LuScAl2O6 (P4/mmm) was studied in MACE-MPA-0 (machine-learned potential), where its lowest optical phonon at the zone centre (negative if imaginary) equals -239.4 cm⁻¹.

CSi (R3m, No. 160) was studied in DFT (PBE) (remark: doubtful: it includes the strain energy of another functional's geometry), where its formation energy equals 0.51 eV/atom. In experiments on CSi (F-43m), the formation enthalpy is -73.1 kJ/mol (give or take 0.033, at 298 K).

Within DFT (PBE), a sheet of Sn2NBr (-0.8% uniaxial strain in its plane, at right angles to a shortest lattice vector) is found to have a computed band gap of 0.67 eV.

Within DFT (PBE), AuIn2 (R3m, No. 160) (+0.75% uniaxial strain along [0001]) is found to have a volume of 25.2 Å³/atom. Measurements on unstrained AuIn2 (Fm-3m) find a volume of 22.91 Å³/atom (diffraction).